Task: estimate the PET-OMat-S (machine-learned potential) result for Pb2ZrTiO6 [P4mm, #99] (-3% biaxial strain in the (001) plane).
Answer: atomic volume 14.7 Å³ per atom

Task: estimate the PET-OMAD-S (machine-learned potential) result for ZrSiC2 [P3m1, #156].
Answer: atomic volume 13.2 Å³ per atom

Task: estimate the DFT-PBEsol result for TaHfC2 [P4/mmm, #123] (at 5 GPa).
Answer: atomic volume 11.3 Å³ per atom

Task: estimate the DFT-PBE result for t-ZrO2.
Answer: atomic volume 11.6 Å³ per atom
In experiments on ZrO2 (P42/nmc), the volume is 11.16 Å³/atom (diffraction).

Q: What does DFT (r2SCAN) give for GaB5As6 [Pmm2, #25] (-1% uniaxial strain along [001])?
A: The atomic volume is 14.9 Å³ per atom.

Q: What does SevenNet-0 (machine-learned potential) give for GaTaCSi [P3m1] (at 1.5 GPa)?
A: The atomic volume is 15.8 Å³ per atom.

Q: What does DFT-PBEsol give for Sb2RuAlO6 [C2/m]?
A: The atomic volume is 11.6 Å³ per atom.

Task: estimate the PET-OMat-S (machine-learned potential) result for ThCr2Si2-type BaNi2As2 (at 1.5 GPa).
Answer: atomic volume 19.8 Å³ per atom

Q: What does PET-MAD-S 1.6 (machine-learned potential) give for Na2V3S6Te [P-62m, #189]?
A: The atomic volume is 18.9 Å³ per atom.

Task: estimate the SevenNet-0 (machine-learned potential) result for Sc3AlO6 [R3, #146].
Answer: atomic volume 11.1 Å³ per atom

Q: What does PET-OMat-S (machine-learned potential) give for Ga3AlAs4 [Cm, #8] (+1.5% uniaxial strain along [001])?
A: The atomic volume is 23.9 Å³ per atom.

Q: What does PET-OMat-S (machine-learned potential) give for hcp La [P6_3/mmc, #194] (+1% biaxial strain in the (0001) plane)?
A: The atomic volume is 38.1 Å³ per atom.
Experimentally, unstrained La (Fm-3m) has a volume of 37.30 Å³/atom (diffraction).